First-principles data

crystal & space group & system & functional & remark & cell volume per atom [Å³/atom] & observed \\
\hline
2H-WSe₂ & - & (0001)-plane biaxial strain: -0.75% & GFN1-xTB (tight binding) & - & 18.6 & unstrained WSe2 (P63/mmc): volume 20.15 Å³/atom (diffraction) \\
trigonal Cd1 Se2 Zn1 & P3m1 & - & PET-OMat-S (machine-learned potential) & - & 26.7 & - \\
rhombohedral Ga1 In3 N7 Sc3 & R3m & (0001)-plane biaxial strain: +1.5% & PET-OMAD-S (machine-learned potential) & - & 11.8 & - \\
GaInAsSb & R3m & +1.5% uniaxial strain along [0001] & PBEsol+D3(BJ) & - & 27.7 & - \\
orthorhombic Co5 Fe6 Ni1 & Cmmm & (001)-plane biaxial strain: +1% & CHGNet 0.3.0 (machine-learned potential) & doubtful: it relaxed to a cell whose proportions differ from the given one's by over 8% & 11.4 & - \\
TiCu & P-6m2 & - & LDA & - & 13.1 & TiCu (P4/mmm): volume 14.08 Å³/atom (diffraction) \\
wurtzite MgS & - & - & r2SCAN & - & 22.6 & MgS (Fm-3m): volume 17.61 Å³/atom (diffraction) \\
orthorhombic Pd1 Pt1 Si2 & Pmc2₁ & (010)-plane biaxial strain: +2.4% & MACE-MPA-0 (machine-learned potential) & - & 15.4 & - \\
CdMgGa4O8 & F-43m & - & PBEsol & - & 11.0 & - \\
monoclinic Ge6 S1 Se3 Te2 & Cm & - & MACE-MPA-0 (machine-learned potential) & - & 24.8 & - \\
2H-CuGaO2 & P63/mmc & +2% biaxial strain in the (0001) plane & r2SCAN & - & 11.2 & unstrained CuGaO2 (R-3m): volume 11.32 Å³/atom (diffraction) \\
O1 Zn1 & - & - & vdW-DF-C09 & - & 11.8 & volume 11.90 Å³/atom (293 K, diffraction) \\